crystal, space group, case, method, remark, result, measured
Ta₂CuAl, I4/mmm, -, SCAN, -, theoretical bandgap 0.00 eV, -
Al5P2As3, I-4m2, on the lattice of Ga5P2As3, PBE0, -, theoretical lowest direct band-gap energy E_dir 2.940 eV, -
In₅Ga₂P₅As₂, R3m, pressure: 3 GPa, evGW0@r²SCAN, -, theoretical lowest direct band-gap energy E_dir 1.202 eV, -
Sn5GeSi3C3, Cm, +2% biaxial strain in the (010) plane, CHGNet 0.3.0 (machine-learned potential), -, mean atomic volume 20.7 Å3/atom, -
KRb₃Sr₄Bi₃As, I4mm, -, r²SCAN, -, mean atomic volume 45.6 Å3/atom, -
HfAu₅Al₄, P4/mmm, at the lattice parameters of HfIr₅Al₄, HISS, -, electronic density of states near the Fermi level (within about 0.2 eV) 0.316 states/eV per atom, -
MgZnO₂, Cmmm, -, HSE, -, theoretical bandgap 3.77 eV, "Mg0.5Zn0.5O (alloy): band gap = 4.5 eV (film, metastable solid solution)"
BaTiWO6, P312, -, DD-RSH-CAM, -, theoretical lowest direct band-gap energy E_dir 6.106 eV, -
LuNbS₄, C2/c, -, optB86b-vdW, doubtful: it includes the strain energy of another functional's geometry, E_f -1.45 eV atom⁻¹, -
Sn₂GeS₃, Cm, -, r²SCAN, doubtful: it relaxed to a cell whose proportions differ from the given one's by over 8%, largest normal-mode wavenumber at the simulation cell's Brillouin-zone center 259.8 cm⁻¹, -
GaAl₄Sb₅, I4̄, -, MN15-L, doubtful, electron band mass 0.32 m0, -
HfZr₃In₂, P3̄m1, -, PET-OMat-S (machine-learned potential), without LO-TO splitting, top zone-centre optical mode 192 cm⁻¹, -
BaZn2AgGa, I4mm, -, GGA-PBEsol, -, polycrystalline transverse sound velocity 1.399 km/s; elastic Debye temperature θD 168.6 K, -
H₂SO₄, C2/c, pressure: 3 GPa, r²SCAN+D3(BJ), without LO-TO splitting, top zone-centre optical mode 3073 cm⁻¹, -
SrH₄O₂Cl₂, C2/m, -, r²SCAN, -, mean atomic volume 17.2 Å3/atom, "SrH4O2Cl2 (C2/c): volume = 13.43 Å³/atom (300 K, diffraction)"
Fr₂MgTe₂, Ibam, -, r²SCAN, -, E_f -1.24 eV atom⁻¹, -
Ru₃As₇P₅, P1, -, CAM-B3LYP, -, mean atomic volume 17.7 Å3/atom, -
NiSiO₃, R3̄, "ε = -2.25% along [0001], all other strain components zero", GGA-PBEsol, -, magnetization M 0.40 μB/atom, -
BaSrAl₄O₈, P3̄1m, -, EV93, -, electron band mass 0.43 m0, -
Al₂Sn₂Se₃S, Fmm2, uniaxial strain ∥ [010]: -4.5%, r²SCAN, -, softest optical mode frequency at q = 0 (negative if unstable) 50.89 cm⁻¹, -
CdHgSeS, Cc, -, r²SCAN, -, harmonic average of the effective mass of holes over crystal directions 0.129 m0; largest normal-mode wavenumber at the simulation cell's Brillouin-zone center 272.0 cm⁻¹; energy relative to the composition-weighted average of CdHgSe₂ and CdHgS₂ in their I4̄2d forms 2.587 meV/atom, -
BaGa₂SiSe₆, P1, -, DSH, -, theoretical bandgap 3.59 eV, "BaGa2SiSe6 (alloy, R3): band gap = 2.88 eV"
NaCdPSe₄, I4̄, -, MACE-MPA-0 (machine-learned potential), doubtful: it relaxed to a cell whose proportions differ from the given one's by over 8%, Voigt–Reuss–Hill shear modulus 3.48 GPa; Young's modulus (Voigt–Reuss–Hill average) 9.81 GPa; stiffness matrix element C11 26.62 GPa; stiffness matrix element C12 11.87 GPa; stiffness matrix element C13 15.69 GPa; stiffness matrix element C33 22.15 GPa, -
CaMg₃Sc₂Ag₆, I4mm, -, r²SCAN+D3(BJ)-ATM, -, electronic density of states near the Fermi level (within about 0.4 eV) 0.489 states/eV per atom; energy relative to the composition-weighted average of Ca₂ScAg₃ and Mg₂ScAg₃ in their P4/mmm forms 12.98 meV/atom, -
Mn4Pt3Ni, P4/mmm, -, HISS, -, magnetization M 2.38 μB/atom, -
MgNiCuZn, F4̄3m, pressure: 7.5 GPa, GGA-PBEsol, -, electronic density of states near the Fermi level (within about 0.2 eV) 0.393 states/eV per atom; avg. Fermi velocity vF 8.148 10⁵ m/s, -
InAl₂PAs₂, Cm, -, r²SCAN, -, theoretical lowest direct band-gap energy E_dir 1.680 eV, -
CdHgZn₂Te₄, Amm2, -, MVS, -, harmonic average of the effective mass of holes over crystal directions 0.290 m0, -
SnPb₅S₂Te₄, Cm, -, HSE, -, theoretical lowest direct band-gap energy E_dir 0.993 eV; harmonic average of the effective mass of holes over crystal directions 0.161 m0, -
La2RuSe, P4/mmm, -, r²SCAN+SOC, -, mean atomic volume 26.9 Å3/atom, -
Na3TeF, Pm-3m, +2.4% uniaxial strain along [111], r²SCAN+D4, -, softest optical mode frequency at q = 0 (negative if unstable) 102.5 cm⁻¹; average electronic part of the relative permittivity 3.712; directionally averaged long-wavelength refractive index 1.927; optical birefringence (extraordinary minus ordinary) 0.018, -
Mg2Cd3Se3Te2, R3m, -2.4% uniaxial strain along [0001], GGA-PBEsol, -, softest optical mode frequency at q = 0 (negative if unstable) 21.36 cm⁻¹, -